r2SCAN run on YCuF6 (R-3) finished: modulus of rigidity (G) = 25.1 GPa, modulus of elasticity in tension = 53.9 GPa, Poisson's ratio = 0.07, D_calc = 4.02 g/cc, K = 16.6 GPa, universal anisotropy index A^U = 5.2
r2SCAN+rVV10 shifted to the HSE06 gap run on C18H13NO (C2/c) finished: n(589 nm) at 54° from c = 1.69, refractive index along the b axis at 589 nm = 2.02, RI at 589 nm (vibration direction 17° from a) = 2.11
r2SCAN run on Pd2Au2Zn (C2/m) finished: average atomic basin volume of palladium from Bader analysis = 15.6 Å³, average atomic basin volume of gold from Bader analysis = 17.9 Å³, average atomic basin volume of zinc from Bader analysis = 11.3 Å³
r2SCAN run on SrZn2F6 (P-31m) finished: band gap pressure coefficient = 29.2 meV/GPa, calculated dE_g/d ln V = -2.15 eV, calculated dE_g^dir/d ln V = -2.56 eV, K = 73.8 GPa
r2SCAN run on Ba4PuNb3O12 (Im-3m) finished: formation energy = -3.1 eV/atom
r2SCAN run on ZrCuAs2 (I4/mmm) finished: Zr 4d PDOS at EF (states/eV/Zr atom) = 0.73, Cu 3d PDOS at EF (states/eV/Cu atom) = 0.065, As 4s PDOS at EF (states/eV/As atom) = 0.028, As 4p PDOS at EF (states/eV/As atom) = 0.16
r2SCAN+rVV10 run on TlGeF3 (P2_1/m) finished: volume per atom = 19 Å³/atom
r2SCAN run on Al6Ge5 (R-3c) finished: ab-plane hole mass = 0.27 m_0, hole mass parallel to the c-axis = 1.9 m_0
r2SCAN run on Sc4MgGa5 (P4/mmm) finished: average atomic basin volume of scandium from Bader analysis = 12.3 Å³, average atomic basin volume of magnesium from Bader analysis = 6.2 Å³, average atomic basin volume of gallium from Bader analysis = 26.1 Å³
r2SCAN run on PtAu3 (I4/mmm) finished: volume per atom = 17 Å³/atom
r2SCAN+rVV10 run on ordered K1.5Li0.5USe3 (C2/m) finished: band center ε_4p − EF of occupied Se states = -2.68 eV
r2SCAN run on CaMg2Sn2 (P4/nmm) finished: interband ε2 averaged over 800–2500 nm = 7.4
r2SCAN run on PrPt4B (P6/mmm) finished: modulus of rigidity (G) = 70.8 GPa, modulus of elasticity in tension = 190 GPa, Poisson's ratio = 0.34, D_calc = 15.5 g/cc, K = 196 GPa, universal anisotropy index A^U = 0.30
r2SCAN+U+rVV10 run on PbInCrCl6 (P312) finished: Cr–Cl nearest-neighbor distance = 2.37 Å, Pb–Cl nearest-neighbor distance = 2.88 Å, In–Cl nearest-neighbor distance = 3.09 Å
r2SCAN run on Ag8TiS6 (Pmn21) finished: calculated direct band gap = 1.15 eV
r2SCAN+rVV10 run on NaAuTe (P6_3/mmc) finished: electronic density of states at the Fermi level N(EF) = 0.029 per eV per atom
r2SCAN run on Ge(SeO3)2 (Pa-3) finished: electric field gradient Vzz at Ge = 0.40 ×10²¹ V/m², quadrupole asymmetry parameter for germanium = 0.00, absolute value of eQV_zz/h at the germanium nucleus = 1.92 MHz, highest Ge NQR frequency = 0.319 MHz, electric field gradient Vzz at Se = -34.0 ×10²¹ V/m², quadrupole asymmetry parameter for selenium = 0.00
r2SCAN shifted to the HSE06 gap run on BaPtH6 (R-3m) finished: refractive index n (λ → ∞) = 2.06, high-frequency relative permittivity = 4.22, optical constant n at 589 nm = 2.13, Δn(λ → ∞) = 0.005, 589 nm birefringence = 0.007, Abbe no. = 20
r2SCAN+U shifted to the HSE06 gap run on K2NaTiF6 (Immm) finished: refractive index n (λ → ∞) = 1.44, high-frequency relative permittivity = 2.07, optical constant n at 589 nm = 1.45, Δn(λ → ∞) = 0.007, 589 nm birefringence = 0.007, Abbe no. = 79 [measured: K2NaTiF6 (Fm-3m): refractive index 1.408 (powder, at 589 nm, optical microscopy)]
r2SCAN run on Sc3Pd2Ga4 (C2/m) finished: width of the hyperbolic frequency range = 0.00 eV, interband ε2 averaged over 800–2500 nm = 37
r2SCAN+U run on Sr3FeScO6 (R-3c) finished: band gap pressure coefficient = -12.6 meV/GPa, calculated dE_g/d ln V = 1.47 eV, calculated dE_g^dir/d ln V = 1.42 eV, logarithmic derivative of the magnetic moment with respect to volume = 0.02, K = 117 GPa
HSE06 run on FeH2Cl2 (Cccm) finished: calculated direct band gap = 3.63 eV
r2SCAN run on LaHg2 (P6/mmm) finished: volume-normalized absorption cross section of a small nanosphere in water (400–700 nm) = 20 μm²/μm³, volume-normalized absorption cross section of a small nanosphere in water (700–1350 nm) = 5.1 μm²/μm³
r2SCAN run on NbV2Pt9 (P4/mmm) finished: magnetic moment = 0.3 μ_B/atom
r2SCAN+rVV10 run on NbS2BrCl (P-1) finished: volume per atom = 23 Å³/atom
r2SCAN run on Hf3Ni2Cu4 (P-62m) finished: volume-normalized absorption cross section of a small nanosphere in water (400–700 nm) = 15 μm²/μm³, volume-normalized absorption cross section of a small nanosphere in water (700–1350 nm) = 5.6 μm²/μm³
r2SCAN run on MgHf5Ir6 (Immm) finished: resistivity–mean free path product along the worst axis = 32.8 ×10⁻¹⁶ Ω m²
r2SCAN run on Au10Zn6Ga (P-31m) finished: density of states at the Fermi energy including spin-orbit interaction = 0.27 per eV per atom
r2SCAN run on Zr2NbAl (P4/mmm) finished: Zr 4d orbital occupancy per atom = 3.1, band center ε_4d − EF of occupied Zr states = -1.44 eV, Nb 4d orbital occupancy per atom = 4.3, band center ε_4d − EF of occupied Nb states = -1.18 eV, Al 3p orbital occupancy per atom = 2.3, band center ε_3p − EF of occupied Al states = -2.12 eV
r2SCAN run on Sr2NiRh3 (R-3m) finished: Ni–Rh nearest-neighbor distance = 2.66 Å, Sr–Rh nearest-neighbor distance = 3.11 Å
r2SCAN run on V3Ru3Rh2 (Pmmm) finished: formation energy = -0.3 eV/atom
r2SCAN+rVV10 run on C13H13AgN2O2S (P-1) finished: electric field gradient Vzz at S = 1.96 ×10²¹ V/m², quadrupole asymmetry parameter for sulfur = 0.23, absolute value of eQV_zz/h at the sulfur nucleus = 3.28 MHz, highest S NQR frequency = 1.66 MHz